Calculations on AuSiAs [F-43m] with GGA-PBEsol yield a DOS near EF (about ±0.2 eV) of 0.300 states/eV per atom.
With PBE+D3(BJ), we obtain for Cl₂NbP₂Sc [P6̄m2, No. 187] a DOS near EF (about ±0.2 eV) of 0.575 states/eV per atom.
Calculations on NbWTe4 [P-6m2] with r²SCAN yield a DOS near EF (about ±0.2 eV) of 0.510 states/eV per atom.
With r²SCAN, we obtain for Hg₂IP [R3m, No. 160] a DOS near EF (about ±0.2 eV) of 0.037 states/eV per atom.
Calculations on AsCl₂Cu₃P₂ [Fmm2, No. 42] (pressurized to 1.5 GPa) with PBE+U yield a DOS near EF (about ±0.2 eV) of 0.338 states/eV per atom.
Calculations on molybdenum [Im3̄m, No. 229] (pressurized to 20 GPa) with r²SCAN+rVV10 yield a DOS near EF (about ±0.2 eV) of 0.545 states/eV per atom, an average band velocity magnitude at EF of 8.909 10⁵ m/s, a ħω_p (directional average) of 9.386 eV and a ρ0λ averaged over transport directions of 5.699 10⁻¹⁶ Ω m². When Mo (Im-3m) is measured, the product of resistivity and mean free path is 6.2 10⁻¹⁶ Ω m² (film, 295 K, by Fuchs' model, Fuchs-Sondheimer fit of resistivity against thickness). When Mo (Im-3m) at ambient pressure is measured, the plasma energy is 7.5 eV.
With PBEsol+SOC, we obtain for In₂NTe [R3̄m, No. 166] a DOS near EF (about ±0.2 eV) of 0.377 states/eV per atom and an average band velocity magnitude at EF of 6.752 10⁵ m/s.
Calculations on GeSi₅W₃ [Fmm2, No. 42] with GGA-PBE (remark: doubtful) yield a DOS near EF (about ±0.2 eV) of 0.110 states/eV per atom.
Calculations on Co₄Fe₂InPb [R3̄m, No. 166] with GGA-PBE (remark: doubtful) yield a DOS near EF (about ±0.2 eV) of 0.310 states/eV per atom and a spin polarization near the Fermi level of 23.18 %.
With r²SCAN, we obtain for 4H hexagonal metallic silver a DOS near EF (about ±0.2 eV) of 0.267 states/eV per atom, an average band velocity magnitude at EF of 14.28 10⁵ m/s and an energy difference ΔE with respect to the R3̄m phase of 0.53 meV per atom.
Calculations on LiLu₂Pt [Fm3̄m, No. 225] with SCAN yield a DOS near EF (about ±0.2 eV) of 0.685 states/eV per atom and an average band velocity magnitude at EF of 3.257 10⁵ m/s.
Calculations on copper diiodide [P4/mmm, No. 123] with DFT-LDA (remark: doubtful) yield a DOS near EF (about ±0.2 eV) of 0.503 states/eV per atom.